{"compound": "β-tin(IV) nitride", "method": "LDA", "volume [Å³/atom]": 16.2}
{"compound": "NiSe", "space_group": "P42/mmc", "system": "-3% uniaxial strain along [001]", "method": "r2SCAN+SOC", "remark": "doubtful: the average over energy may be far from the value at the Fermi level itself, and can even change the other way", "density of states within about 0.2 eV of the Fermi level [states/eV per atom]": 0.215}
{"compound": "HfZrV2S8", "space_group": "P2/m", "system": "ferromagnetic", "method": "LDA", "remark": "doubtful: it includes the strain energy of another functional's geometry", "energy of formation [eV/atom]": -1.29}
{"compound": "Cs2Al2V2O9", "space_group": "P-1", "method": "PBE+U", "largest spin moment on one atom [μB]": 0.000}
{"compound": "WHfS3Se", "system": "isolated sheet", "method": "HSE06", "computed band gap [eV]": 0.00}
{"compound": "cobalt (Co)", "space_group": "I4/mmm", "method": "r2SCAN+rVV10", "remark": "doubtful: it relaxed to a cell whose proportions differ from the given one's by over 8%", "net moment [μB/atom]": 1.93, "experiment": "Co (hcp, P63/mmc): saturation moment per atom 1.7 μB"}
{"compound": "calcite-type GaBO3", "space_group": "R-3c", "method": "MACE-MPA-0 (machine-learned potential)", "volume [Å³/atom]": 9.0, "experiment": "volume 8.53 Å³/atom (100 K, diffraction)"}
{"compound": "Cs2PbHgBr6", "space_group": "P4/mmm", "system": "pressurized to 1.5 GPa", "method": "PBE", "lattice constant a [Å]": 5.764, "lattice constant c [Å]": 11.30, "density [g/cm³]": 5.100, "mean distance to the nearest neighbour [Å]": 3.037, "shortest distance from Pb to its first shell of neighbours [Å]": 2.882, "longest distance from Pb to its first shell of neighbours [Å]": 2.938}
{"compound": "BN", "system": "sheet, -1.5% biaxial strain in its plane", "method": "HSE06@PBE", "computed band gap [eV]": 5.59}
{"compound": "ScNbGa2Sb2", "space_group": "Amm2", "system": "under biaxial strain of +2.4% in the (001) plane", "method": "PBE", "density of states within about 0.2 eV of the Fermi level [states/eV per atom]": 0.374}
{"compound": "WMoSe4", "system": "isolated sheet", "method": "HSE06", "electron affinity [eV]": 3.53}
{"compound": "SnGePb4", "space_group": "P3m1", "method": "PBE", "density of states within about 0.2 eV of the Fermi level [states/eV per atom]": 0.232}
{"compound": "BaPbF4", "space_group": "P4/nmm", "method": "AM05", "computed band gap [eV]": 4.12}
{"compound": "Hg4S3Se", "space_group": "P3m1", "method": "PBEsol", "energy of formation [eV/atom]": -0.19}
{"compound": "Zn2SeS", "space_group": "P63mc", "method": "PBEsol", "energy of formation [eV/atom]": -0.73}
{"compound": "FeCoO4", "system": "isolated sheet, biaxial in-plane strain ε = +1%", "method": "CHGNet 0.3.0 (machine-learned potential)", "energy relative to the unstrained cell [meV/atom]": 0.017, "mean in-plane stress, positive in tension [N/m]": 0.323}
{"compound": "WHfS4", "space_group": "P-6m2", "system": "lattice parameters set to WVS4 values", "method": "PBE+D3(BJ)", "density of states within about 0.2 eV of the Fermi level [states/eV per atom]": 0.166}
{"compound": "InLiH2F2", "space_group": "R3m", "method": "optB88-vdW", "volume [Å³/atom]": 11.4}
{"compound": "18R-zinc sulphide", "method": "PBEsol", "lattice constant a [Å]": 3.783, "lattice constant c [Å]": 55.70, "density [g/cm³]": 4.219, "mean distance to the nearest neighbour [Å]": 2.317, "experiment": "a = 3.822, c = 46.79 Å (SiC-type polytype, c = 46.79 A); ZnS (phase not stated): density 4.09 g/cm³ (Irtran 2)"}
{"compound": "hcp platinum", "space_group": "P63/mmc", "method": "r2SCAN", "density [g/cm³]": 20.96, "mean distance to the nearest neighbour [Å]": 2.737, "lattice constant a [Å]": 2.737, "lattice constant c [Å]": 4.766, "shortest distance from Pt to another atom [Å]": 2.737, "experiment": "Pt (native platinum, Fm-3m): density 21.45 g/cm³"}
{"compound": "HfTi3O8", "space_group": "Cm", "system": "-1.5% (100) biaxial strain, out-of-plane dimension fixed", "method": "GFN1-xTB (tight binding)", "remark": "doubtful", "mean electron mass [m_e]": 2.73}
{"compound": "CdSnSi2O6", "space_group": "C2/c", "system": "under biaxial strain of -1.2% in the (001) plane", "method": "r2SCAN", "lattice constant a [Å]": 10.53, "lattice constant b [Å]": 9.078, "lattice constant c [Å]": 5.467, "density [g/cm³]": 5.034, "mean distance to the nearest neighbour [Å]": 1.743, "shortest distance from Cd to its first shell of neighbours [Å]": 2.239}
{"compound": "HfZrTi2Si4", "space_group": "Pmmm", "system": "pressurized to 5 GPa", "method": "r2SCAN", "longest distance from Ti to its first shell of neighbours [Å]": 2.877, "change in volume [%]": -4.195}
{"compound": "TaNb3O8", "space_group": "C2/m", "system": "uniaxial strain ε = +1% along [100]", "method": "revPBE", "density of states within about 0.4 eV of the Fermi level [states/eV per atom]": 0.464}
{"compound": "Ti", "space_group": "Fm-3m", "method": "PBEsol", "density of states within about 0.2 eV of the Fermi level [states/eV per atom]": 1.639, "mean Fermi velocity [10⁵ m/s]": 3.589, "shear modulus (Hill average) [GPa]": 38.31, "Young's modulus (Hill average) [GPa]": 103.4, "elastic constant C11 [GPa]": 140.8, "elastic constant C12 [GPa]": 102.0, "experiment": "Ti (P63/mmc): shear modulus 45 GPa; Ti (alpha, P63/mmc): Young's modulus 105 GPa (polycrystal)"}
{"compound": "Co3Ni3Sn4S4", "space_group": "Cm", "system": "under biaxial strain of +0.8% in the (001) plane", "method": "PBEsol", "longest distance from Ni to its first shell of neighbours [Å]": 2.182, "strain normal to the (001) plane [%]": -0.746}
{"compound": "SnMo3Se2Te6", "space_group": "Imm2", "method": "rVV10", "energy of formation [eV/atom]": -0.15}
{"compound": "zirconium cobalt hydride (ZrCoH3)", "space_group": "Cmcm", "system": "ferromagnetic", "method": "PBEsol", "energy of formation [eV/atom]": -0.51}
{"compound": "GeSi4", "space_group": "Cm", "method": "WC", "computed band gap [eV]": 0.48, "experiment": "Si0.8Ge0.2 (alloy, amorphous): optical gap 1.62 eV (film, hydrogenated (a-Si1-xGex:H), glow discharge)"}
{"compound": "CsNSe", "space_group": "Amm2", "method": "r2SCAN", "energy of formation [eV/atom]": 0.20}
{"compound": "Cd2Zn3SeTe4", "space_group": "R3m", "system": "pressurized to 2 GPa", "method": "B3LYP", "computed band gap [eV]": 1.73}
{"compound": "InGaN2", "space_group": "R3m", "system": "-0.5% uniaxial strain along [0001]", "method": "HSE06@PBE", "computed band gap [eV]": 1.21, "experiment": "In0.5Ga0.5N (alloy, wurtzite, P63mc): band gap 1.75 eV (film, 295 K, optical absorption)"}